DFT results

Calculations on Y6AsBi3Sb2 (C2, No. 5) (+1.5% uniaxial strain along [100]) with PBEsol yield a mean atomic volume of 29 Å3/atom.

Calculations on Nb2MoWS8 (Pmm2, No. 25) with rVV10 yield a density of states within about 0.4 eV of the Fermi energy of 0.533 states/eV per atom, a GH of 29.12 GPa, a Young's modulus (Voigt–Reuss–Hill average) of 74.24 GPa and a νH of 0.275.

With MACE-MPA-0 (machine-learned potential), we obtain for MnPt2Zn (R-3m, No. 166) a mean atomic volume of 15 Å3/atom.

Calculations on Cu3Al5 (C2/m, No. 12) (at 8 GPa) with MVS yield a density of states within about 0.2 eV of the Fermi energy of 0.291 states/eV per atom.

With r²SCAN, we obtain for Cu3Bi (I4/mmm) an enthalpy of formation of 0.3 eV atom⁻¹.

With rev-vdW-DF2, we obtain for Bi2Sb2STe5 (R3m, No. 160) (+2% uniaxial strain along [11-20]) (remark: doubtful: the gap is so narrow that the bands may be inverted) a harmonic average of the effective mass of holes over crystal directions of 0.147 m₀.

Calculations on Ba2HfFeO6 (Fm-3m, No. 225) with r²SCAN yield a total magnetic moment per atom of 0.4 μB/atom.

With r²SCAN, we obtain for CdTl4P4Se (R3m, No. 160) (+2.4% uniaxial strain along [1-100]) a mean atomic volume of 28 Å3/atom.

With HSE06, we obtain for Ca6In2O (Fm-3m, No. 225) (+2% biaxial strain in the (110) plane, other dimensions held) a density of states within about 0.2 eV of the Fermi energy of 0.884 states/eV per atom, an E_strained − E_unstrained of 5.800 meV per atom and a ⟨σ∥⟩ (tension positive) of 1.599 GPa.

Calculations on GeSi8C (Cm, No. 8) with GFN1-xTB (tight binding) yield a mean atomic volume of 20 Å3/atom.

With HSE06, we obtain for FePt3 (I4/mmm, No. 139) (+1.5% biaxial strain in the (001) plane, other dimensions held) a total magnetic moment per atom of 1.2 μB/atom. Experiment gives unstrained Fe0.25Pt0.75 (alloy, Fm-3m) a saturation moment per atom of 0.94 μB (4.2 K, magnetization).

With r²SCAN, we obtain for WNi3 (P6_3/mmc, No. 194) (+1.2% biaxial strain in the (11-20) plane) a density of states within about 0.2 eV of the Fermi energy of 0.885 states/eV per atom, an E_strained − E_unstrained of 4.226 meV per atom and a ⟨σ∥⟩ (tension positive) of 5.167 GPa.

Calculations on Nb (Fd-3m) with HSE06 yield a density of states within about 0.2 eV of the Fermi energy of 0.617 states/eV per atom.

Calculations on CrAl3 (I4/mmm, No. 139) (+1% uniaxial strain along [001]) with PBEsol (remark: not the ground state) yield an average lateral strain of -0.217 %.

Calculations on SrCoNi3O8 (R-3m) with PBEsol yield a min. optical phonon freq. at Γ (imag. as negative) of 87.95 1/cm.

With rigid-ion Morse (force field), we obtain for rocksalt zinc oxide (-1.5% uniaxial strain along [001]) an E_strained − E_unstrained of 1.792 meV per atom and a σ (uniaxial, tension positive) of -4.381 GPa.

With WC, we obtain for Pb4MgS5 (I4, No. 79) an average electron effective mass of 0.24 m₀.

With PBEsol, we obtain for ScLaSe3 (P2_1/m, No. 11) a mean atomic volume of 26 Å3/atom.

With PBEsol, we obtain for Cu2SiSe4 (I-42m, No. 121) (+2.4% biaxial strain in the (110) plane) a density of states within about 0.2 eV of the Fermi energy of 0.720 states/eV per atom, an E_strained − E_unstrained of 4.757 meV per atom and a ⟨σ∥⟩ (tension positive) of 1.529 GPa.

Calculations on In3GaP2As2 (Cmm2, No. 35) with PET-MAD-S 1.6+D3(BJ) (machine-learned potential) yield an energy relative to the Amm2 ordering of -8.096 meV per atom.

With rVV10, we obtain for PPbF7 (P-1, No. 2) a mean atomic volume of 13 Å3/atom.

With revPBE0, we obtain for Pb2SeS3 (Pma2, No. 28) (remark: doubtful: it includes the strain energy of another functional's geometry) an energy relative to the Fmm2 ordering of -0.444 meV per atom.

Calculations on InN (indium nitride) (P4_2/mnm, No. 136) with HSE06 yield a calculated direct band gap of 0.821 eV. Experiment gives InN (P63mc) a band gap of 0.7 eV (300 K, direct).

With MACE-MPA-0 (machine-learned potential), we obtain for CsTiI3 (P6_3/mmc, No. 194) (+1% biaxial strain in the (10-10) plane) an E_strained − E_unstrained of 0.650 meV per atom and a ⟨σ∥⟩ (tension positive) of 0.245 GPa.

Calculations on Au9InSn2 (P-6m2) (+3% biaxial strain in the (0001) plane) with LDA yield a density of states within about 0.4 eV of the Fermi energy of 0.356 states/eV per atom.

Calculations on Ti2Cu7 (Fmmm, No. 69) with r²SCAN yield an enthalpy of formation of -0.1 eV atom⁻¹.

Calculations on Li2RhGa (F-43m, No. 216) (+1.2% biaxial strain in the (001) plane) with rev-vdW-DF2 yield a density of states within about 0.2 eV of the Fermi energy of 0.338 states/eV per atom, an average vF of 7.551 10⁵ m/s, an E_strained − E_unstrained of 1.206 meV per atom and a ⟨σ∥⟩ (tension positive) of 1.105 GPa.

Calculations on ScZr3Cu4 (P4/mmm, No. 123) with PBEsol yield a mean atomic volume of 17 Å3/atom.

With OFR2, we obtain for Sc2Ti2O7 (Fd-3m, No. 227) a calculated electronic band gap of 2.4 eV.

Calculations on TiRe2S4Se2 (P3m1, No. 156) with optB88-vdW yield a density of states within about 0.2 eV of the Fermi energy of 0.598 states/eV per atom.

With r²SCAN, we obtain for NiPd3 (Cmmm, No. 65) (on the lattice of PtPd3) a density of states within about 0.2 eV of the Fermi energy of 0.880 states/eV per atom, an average vF of 3.548 10⁵ m/s, a degree of spin polarisation around EF of -58.83 %, a GH of 54.00 GPa, a Young's modulus (Voigt–Reuss–Hill average) of 142.3 GPa and a largest local spin magnetic moment μ_spin of 1.228 μ_B.

With PET-OMat-S (machine-learned potential), we obtain for La4Y2Si3Se3 (C2/m, No. 12) (remark: without LO-TO splitting) a highest phonon wavenumber at q = 0 (without LO–TO splitting) of 271 1/cm.